Computed values

With r²SCAN, we obtain for vacancy-ordered double perovskite Cl$_{6}$Rb$_{2}$Sn [Fm$\bar{3}$m] a computed electronic band gap of 3.06 eV. Experimentally, it has an optical gap of 4.42 eV (powder, diffuse reflectance).